Calculations on orthorhombic MoW (space group Imma) (started as Imma) with EAM (force field) yield a volume per atom of 15.9 Å³/atom.
With DFT (PBE), we obtain for monoclinic Nb<sub>3</sub>TaSe<sub>6</sub> (space group Pm) (+2% biaxial strain in the (001) plane, other dimensions held) a theoretical VBM–CBM gap of 0.00 eV.
With DFT (PBE), we obtain for cubic Al<sub>2</sub>Ca (space group Fd-3m) (on the lattice of CaPd2) a N(E) within ~0.2 eV of E<sub>F</sub> of 0.451 states/eV per atom.
With r2SCAN meta-GGA, we obtain for rhombohedral ZnPb<sub>6</sub>Te<sub>7</sub> (space group R-3m) a hole effective mass (harmonic mean over directions) of 0.135 m0.
With PET-OMat-S+D3(BJ) (machine-learned potential), we obtain for trigonal Sn<sub>2</sub>TiS<sub>3</sub>Se<sub>3</sub> (space group P3m1) (+0.8% biaxial strain in the (0001) plane) a volume per atom of 23.0 Å³/atom.
Measurements on RuTa (Pm-3m) find a volume of 16.19 Å³/atom (diffraction). Calculations on beta-RuTa with revPBE yield a volume per atom of 16.2 Å³/atom.
With DFT (PBEsol), we obtain for Ga3P2As (space group P3m1) (at 4 GPa) an a of 3.838 Å, a c-axis length of 9.401 Å, a mass per unit volume of 4.793 g cm⁻³, an average nearest-neighbour interatomic distance of 2.333 Å, a minimum first-shell coordination distance d<sub>min</sub> of Ga of 2.316 Å and a longest Ga–X distance (X = first-shell neighbor) of 2.407 Å.
With PET-OMat-S (machine-learned potential), we obtain for trigonal Hg<sub>2</sub>SSe (space group P3m1) (remark: without LO-TO splitting) a highest phonon wavenumber at q = 0 (without LO–TO splitting) of 223 cm^-1.